Task: estimate the PET-OMAD-S (machine-learned potential) result for Ti₃NbC₄ (Pm3̄m).
Answer: polycrystalline shear modulus in the Voigt-Reuss-Hill approximation 163.7 GPa, Hill Young's modulus EH 403.2 GPa, maximum phonon frequency at Γ (simulation cell) 634.3 cm-1, TiC–NbC mixing energy (Fm3̄m endmembers as reference) -34.02 meV/atom, Poisson's ratio (Hill) 0.232 and longitudinal wave speed cL in a polycrystal 8.991 km s⁻¹
Experiment gives Ti0.75Nb0.25C (alloy, Fm-3m) a Young's modulus of 497 GPa (nanoindentation).

Q: What does LDA give for ScAl₃N₄ (Pm3̄m)?
A: The polycrystalline shear modulus in the Voigt-Reuss-Hill approximation is 204.9 GPa, the Hill Young's modulus EH is 484.9 GPa, the maximum phonon frequency at Γ (simulation cell) is 722.1 cm-1, the ScN–AlN mixing energy (Fm3̄m endmembers as reference) is 169.9 meV/atom, the Poisson's ratio (Hill) is 0.183 and the longitudinal wave speed cL in a polycrystal is 11.22 km s⁻¹.

Q: What does MACE-MPA-0 (machine-learned potential) give for AuCuSn2 (P-3m1)?
A: The polycrystalline shear modulus in the Voigt-Reuss-Hill approximation is 20.98 GPa, the Hill Young's modulus EH is 57.46 GPa, the elastic stiffness constant C11 is 94.42 GPa, the elastic stiffness constant C12 is 66.85 GPa, the elastic stiffness constant C13 is 52.49 GPa and the elastic stiffness constant C33 is 129.5 GPa.

Task: estimate the PBE result for rock-salt SrS (Fm-3m) (at 4 GPa).
Answer: polycrystalline shear modulus in the Voigt-Reuss-Hill approximation 37.11 GPa, Hill Young's modulus EH 93.57 GPa, elastic stiffness constant C11 149.0 GPa, elastic stiffness constant C12 23.28 GPa and elastic stiffness constant C44 25.70 GPa

Task: estimate the PET-OMAD-S (machine-learned potential) result for rock-salt RbCl (Fm-3m) (at 0.5 GPa).
Answer: polycrystalline shear modulus in the Voigt-Reuss-Hill approximation 8.68 GPa, Hill Young's modulus EH 22.49 GPa, elastic stiffness constant C11 43.79 GPa, elastic stiffness constant C12 5.74 GPa, elastic stiffness constant C44 4.81 GPa and Poisson's ratio (Hill) 0.296
As measured, RbCl (Fm-3m) at ambient pressure has a C11 of 37.49 GPa (single crystal, 259 K), a C12 of 6.3 GPa (295 K), a C44 of 4.68 GPa and a Poisson's ratio of 0.268 (298.15 K). As measured, RbCl (NaCl structure, Fm-3m) at ambient pressure has a Young's modulus of 19.73 GPa (polycrystal, 298 K, Voigt-Reuss-Hill average of single-crystal constants, from single-crystal elastic constants). As measured, RbCl (cubic, Fm-3m) at ambient pressure has a shear modulus of 7.5 GPa (polycrystal, 293 K).

Q: What does Stillinger-Weber (force field) give for Zn₄Te₃Se (P4̄3m)?
A: The polycrystalline shear modulus in the Voigt-Reuss-Hill approximation is 25.76 GPa, the Hill Young's modulus EH is 68.17 GPa, the maximum phonon frequency at Γ (simulation cell) is 301.7 cm-1, the ZnSe–ZnTe mixing energy (F4̄3m endmembers as reference) is 10.24 meV/atom, the Poisson's ratio (Hill) is 0.323 and the longitudinal wave speed cL in a polycrystal is 4.204 km s⁻¹.

Task: estimate the PET-OMAD-S (machine-learned potential) result for Lu₃InC (Pm3̄m).
Answer: polycrystalline shear modulus in the Voigt-Reuss-Hill approximation 65.51 GPa, Hill Young's modulus EH 157.6 GPa, elastic stiffness constant C11 192.6 GPa, elastic stiffness constant C12 36.49 GPa, elastic stiffness constant C44 58.26 GPa and Poisson's ratio (Hill) 0.203

Q: What does PBEsol give for zincblende ZnTe (at a pressure of 4.5 GPa)?
A: The polycrystalline shear modulus in the Voigt-Reuss-Hill approximation is 24.22 GPa, the Hill Young's modulus EH is 65.18 GPa, the elastic stiffness constant C11 is 90.32 GPa, the elastic stiffness constant C12 is 60.48 GPa and the elastic stiffness constant C44 is 33.50 GPa.
In experiments on ZnTe (F-43m) at ambient pressure, the shear modulus is 23.5 GPa and the Young's modulus is 61.1 GPa. In experiments on ZnTe (cubic, F-43m) at ambient pressure, the C11 is 71.3 GPa, the C12 is 40.7 GPa and the C44 is 30.8 GPa.

Q: What does PET-OMAD-S (machine-learned potential) give for rutile IrO₂ (at a pressure of 3 GPa)?
A: The polycrystalline shear modulus in the Voigt-Reuss-Hill approximation is 98.59 GPa, the Hill Young's modulus EH is 266.6 GPa, the elastic stiffness constant C11 is 333.0 GPa, the elastic stiffness constant C12 is 292.7 GPa, the elastic stiffness constant C13 is 213.5 GPa and the elastic stiffness constant C33 is 646.5 GPa.

Task: estimate the PET-OMAD-S (machine-learned potential) result for rocksalt CaSe (at a pressure of 2 GPa).
Answer: polycrystalline shear modulus in the Voigt-Reuss-Hill approximation 35.47 GPa, Hill Young's modulus EH 88.57 GPa, elastic stiffness constant C11 136.0 GPa, elastic stiffness constant C12 20.06 GPa, elastic stiffness constant C44 25.24 GPa and Poisson's ratio (Hill) 0.248

Q: What does PET-OMat-S (machine-learned potential) give for TiNbCN (P3m1)?
A: The polycrystalline shear modulus in the Voigt-Reuss-Hill approximation is 108.7 GPa, the Hill Young's modulus EH is 284.9 GPa, the elastic stiffness constant C11 is 444.8 GPa, the elastic stiffness constant C12 is 153.1 GPa, the elastic stiffness constant C13 is 106.2 GPa and the elastic stiffness constant C33 is 648.6 GPa.
Measurements on TiNbCN (alloy, Fm-3m) find a Young's modulus of 460 GPa (sound velocity).

Q: What does PET-OMAD-S (machine-learned potential) give for CsCl-type RhAl?
A: The polycrystalline shear modulus in the Voigt-Reuss-Hill approximation is 99.10 GPa, the Hill Young's modulus EH is 253.3 GPa, the elastic stiffness constant C11 is 299.4 GPa, the elastic stiffness constant C12 is 135.8 GPa, the elastic stiffness constant C44 is 112.7 GPa and the Poisson's ratio (Hill) is 0.278.

Q: What does PBEsol give for CsRbBr₂ (P4/mmm)?
A: The polycrystalline shear modulus in the Voigt-Reuss-Hill approximation is 6.16 GPa, the Hill Young's modulus EH is 15.98 GPa, the maximum phonon frequency at Γ (simulation cell) is 90.03 cm-1, the RbBr–CsBr mixing energy (Fm3̄m endmembers as reference) is 9.256 meV/atom, the Poisson's ratio (Hill) is 0.297 and the longitudinal wave speed cL in a polycrystal is 2.432 km s⁻¹.

Q: What does PBEsol give for AlBNAs (R3m) (-1% uniaxial strain parallel to [0001])?
A: The polycrystalline shear modulus in the Voigt-Reuss-Hill approximation is 104.5 GPa, the Hill Young's modulus EH is 256.6 GPa, the elastic stiffness constant C11 is 340.6 GPa, the elastic stiffness constant C12 is 73.36 GPa and the elastic stiffness constant C13 is 56.20 GPa.

Q: What does LDA give for CuScO₂ (R3̄m) (at the lattice parameters of CuGaO₂)?
A: The polycrystalline shear modulus in the Voigt-Reuss-Hill approximation is 33.85 GPa, the Hill Young's modulus EH is 97.04 GPa, the elastic stiffness constant C11 is 317.4 GPa, the elastic stiffness constant C12 is 149.7 GPa and the elastic stiffness constant C13 is 189.9 GPa.

Q: What does PBEsol give for scheelite-type BaWO4 (I41/a)?
A: The polycrystalline shear modulus in the Voigt-Reuss-Hill approximation is 25.09 GPa, the Hill Young's modulus EH is 66.47 GPa, the elastic stiffness constant C11 is 98.06 GPa, the elastic stiffness constant C12 is 59.62 GPa, the elastic stiffness constant C13 is 44.00 GPa and the elastic stiffness constant C33 is 83.09 GPa.

Task: estimate the PET-OMAD-S (machine-learned potential) result for HfPdPb (F4̄3m).
Answer: polycrystalline shear modulus in the Voigt-Reuss-Hill approximation 45.06 GPa, Hill Young's modulus EH 119.2 GPa, elastic stiffness constant C11 162.6 GPa, elastic stiffness constant C12 86.45 GPa, elastic stiffness constant C44 50.43 GPa and Poisson's ratio (Hill) 0.322

Q: What does SevenNet-l3i5 (machine-learned potential) give for TiNbCo₆ (P6̄m2)?
A: The polycrystalline shear modulus in the Voigt-Reuss-Hill approximation is 53.88 GPa, the Hill Young's modulus EH is 149.0 GPa, the elastic stiffness constant C11 is 280.8 GPa, the elastic stiffness constant C12 is 184.0 GPa, the elastic stiffness constant C13 is 163.0 GPa and the elastic stiffness constant C33 is 331.1 GPa.

Task: estimate the SevenNet-0 (machine-learned potential) result for Nb₃ZrN₄ (P6̄m2).
Answer: polycrystalline shear modulus in the Voigt-Reuss-Hill approximation 96.31 GPa, Hill Young's modulus EH 261.5 GPa, elastic stiffness constant C11 389.0 GPa, elastic stiffness constant C12 248.6 GPa, elastic stiffness constant C13 250.2 GPa and elastic stiffness constant C33 490.2 GPa

Q: What does PBEsol give for CaAlSiH (P3m1) (-2% isotropic strain within the (0001) plane)?
A: The polycrystalline shear modulus in the Voigt-Reuss-Hill approximation is 43.30 GPa, the Hill Young's modulus EH is 106.0 GPa, the elastic stiffness constant C11 is 172.9 GPa, the elastic stiffness constant C12 is 61.39 GPa and the elastic stiffness constant C13 is 31.92 GPa.

Task: estimate the PBEsol result for 2H-SiC (P6₃mc) (+1.5% isotropic strain within the (101̄0) plane).
Answer: polycrystalline shear modulus in the Voigt-Reuss-Hill approximation 180.5 GPa, Hill Young's modulus EH 417.0 GPa, energy relative to the unstrained structure 7.589 meV/atom, mean in-plane stress σ∥ (positive = tensile) 7.903 GPa and Poisson's ratio (Hill) 0.155
As measured, unstrained SiC (4H, P63mc) has a Poisson's ratio of 0.14. As measured, unstrained SiC (alpha, P63mc) has a shear modulus of 186 GPa (293 K). As measured, unstrained SiC (phase not stated) has a Young's modulus of 400 GPa (whisker).

Q: What does PBEsol give for CaCN₂ (R3̄m)?
A: The polycrystalline shear modulus in the Voigt-Reuss-Hill approximation is 19.28 GPa, the Hill Young's modulus EH is 53.28 GPa, the elastic stiffness constant C11 is 103.7 GPa, the elastic stiffness constant C12 is 38.32 GPa and the elastic stiffness constant C13 is 56.82 GPa.

Task: estimate the PBEsol result for SrGaSiH (P3m1) (+2% isotropic strain within the (0001) plane).
Answer: polycrystalline shear modulus in the Voigt-Reuss-Hill approximation 42.81 GPa, Hill Young's modulus EH 99.15 GPa, elastic stiffness constant C11 135.5 GPa, elastic stiffness constant C12 25.40 GPa, elastic stiffness constant C13 21.40 GPa and elastic stiffness constant C33 59.90 GPa

Task: estimate the PBEsol result for BeZn₃Se₄ (P4̄3m).
Answer: polycrystalline shear modulus in the Voigt-Reuss-Hill approximation 33.12 GPa, Hill Young's modulus EH 85.66 GPa, maximum phonon frequency at Γ (simulation cell) 464.1 cm-1, ZnSe–BeSe mixing energy (F4̄3m endmembers as reference) 15.48 meV/atom, Poisson's ratio (Hill) 0.293 and longitudinal wave speed cL in a polycrystal 4.671 km s⁻¹

Task: estimate the PBEsol result for MgO (Fm-3m).
Answer: polycrystalline shear modulus in the Voigt-Reuss-Hill approximation 127.6 GPa, Hill Young's modulus EH 302.8 GPa, elastic stiffness constant C11 300.1 GPa, elastic stiffness constant C12 91.66 GPa and elastic stiffness constant C44 146.0 GPa
Experimentally, MgO (Fm-3m) has a shear modulus of 128 GPa, a Young's modulus of 305 GPa (polycrystal, fully dense), a C11 of 297.08 GPa (single crystal, 298 K), a C12 of 92 GPa (single crystal) and a C44 of 148 GPa (single crystal, 298 K, adiabatic).

Q: What does PBEsol give for 4H-Ge (initial symmetry P63/mmc)?
A: The polycrystalline shear modulus in the Voigt-Reuss-Hill approximation is 45.50 GPa, the Hill Young's modulus EH is 110.9 GPa, the elastic stiffness constant C11 is 130.4 GPa, the elastic stiffness constant C12 is 36.46 GPa, the elastic stiffness constant C13 is 27.98 GPa and the elastic stiffness constant C33 is 145.6 GPa.
As measured, Ge (Fd-3m) has a shear modulus of 55.7 GPa (isotropic average) and a Young's modulus of 132 GPa.

Q: What does EAM (force field) give for AgCuAl2 (P4/mmm) (remark: doubtful: it relaxed to a cell whose proportions differ from the given one's by over 8%)?
A: The polycrystalline shear modulus in the Voigt-Reuss-Hill approximation is 40.07 GPa, the Hill Young's modulus EH is 108.3 GPa, the elastic stiffness constant C11 is 156.7 GPa, the elastic stiffness constant C12 is 105.6 GPa, the elastic stiffness constant C13 is 102.8 GPa and the elastic stiffness constant C33 is 156.8 GPa.

Q: What does PBEsol give for NaInSe₂ (R3̄m) (at a pressure of 1 GPa)?
A: The polycrystalline shear modulus in the Voigt-Reuss-Hill approximation is 27.11 GPa, the Hill Young's modulus EH is 68.14 GPa, the elastic stiffness constant C11 is 95.09 GPa, the elastic stiffness constant C12 is 32.91 GPa and the elastic stiffness constant C13 is 26.59 GPa.

Q: What does PET-OMAD-S (machine-learned potential) give for CuAu-I ordered InGaAs₂?
A: The polycrystalline shear modulus in the Voigt-Reuss-Hill approximation is 28.83 GPa, the Hill Young's modulus EH is 74.15 GPa, the elastic stiffness constant C11 is 103.5 GPa, the elastic stiffness constant C12 is 23.87 GPa, the elastic stiffness constant C13 is 44.81 GPa and the elastic stiffness constant C33 is 85.25 GPa.

Task: estimate the PET-OMAD-S (machine-learned potential) result for AlB2-type ZrB₂ (at a pressure of 7.5 GPa).
Answer: polycrystalline shear modulus in the Voigt-Reuss-Hill approximation 217.9 GPa, Hill Young's modulus EH 503.1 GPa, elastic stiffness constant C11 550.1 GPa, elastic stiffness constant C12 50.53 GPa, elastic stiffness constant C13 148.6 GPa and elastic stiffness constant C33 392.7 GPa
As measured, ZrB2 (P6/mmm) at ambient pressure has a shear modulus of 225 GPa (298 K, common value for TiB2, ZrB2 and HfB2), a Young's modulus of 500 GPa (298 K, common value for TiB2, ZrB2 and HfB2), a C12 of 56.9 GPa (single crystal, 300 K) and a C33 of 436 GPa (single crystal, 300 K, rectangular parallelepiped resonance). As measured, ZrB2 (hexagonal, P6/mmm) at ambient pressure has a C11 of 568 GPa and a C13 of 121 GPa.

Task: estimate the PET-OMat-S (machine-learned potential) result for RhPtAgAl₃ (P4mm).
Answer: polycrystalline shear modulus in the Voigt-Reuss-Hill approximation 34.22 GPa, Hill Young's modulus EH 94.84 GPa, elastic stiffness constant C11 160.6 GPa, elastic stiffness constant C12 146.8 GPa, elastic stiffness constant C13 118.9 GPa and elastic stiffness constant C33 158.4 GPa

Task: estimate the PBEsol result for Li₄IBr₃ (Pm3̄m).
Answer: polycrystalline shear modulus in the Voigt-Reuss-Hill approximation 17.53 GPa, Hill Young's modulus EH 43.23 GPa, maximum phonon frequency at Γ (simulation cell) 306.0 cm-1, LiBr–LiI mixing energy (Fm3̄m endmembers as reference) 21.42 meV/atom, Poisson's ratio (Hill) 0.233 and longitudinal wave speed cL in a polycrystal 3.631 km s⁻¹